Calculated properties

crystal, space group, system, measured, theory, result
TlRbCs₂Cl₄, #139, -1% uniaxial strain along [001], -, SCAN+rVV10, V/N 37.4 Å3/atom
Al₃NiRu₂, #65, -, -, DFT-PBEsol, lowest zone-center optical phonon frequency (negative if imaginary) 145.7 cm^-1
NbPt3, Pm-3m, +1% biaxial strain in the (001) plane, unstrained NbPt3 (P21/m): volume 15.35 Å³/atom (diffraction), CHGNet 0.3.0 (machine-learned potential), V/N 16.1 Å3/atom
AlB, #166, -, -, DFT-r2SCAN, "bulk resistivity × MFP, basal plane 7.569 10⁻¹⁶ Ω m²; ρλ along the c-axis 8.024 10⁻¹⁶ Ω m²"